[PBEsol+DMFT] AlCo₃Sc₂ (R-3m): largest local d moment surviving at long times in the paramagnet = 0.252 Bohr magnetons, largest equal-time local magnetic moment of any d shell = 1.429 Bohr magnetons, quasiparticle mass renormalisation = 1.368
[OFR2] Ni₁₁AsSi₄ (Amm2), close pair: average DOS within approximately ±0.4 eV of the Fermi level = 0.672 states/eV per atom
[v2-sregTM] YCa₃ (P4/nmm): average DOS within approximately ±0.2 eV of the Fermi level = 1.366 states/eV per atom
[r2SCAN] Ag₅LaBa₂S₆ (C2/m): a = 14.02 Å, length of lattice vector b = 4.263 Å, c-axis lattice parameter = 11.25 Å; vs experimental value: a = 13.909, b = 4.229, c = 11.213 Å (single crystal, 115 K, single-crystal X-ray diffraction, on the paper's own axes)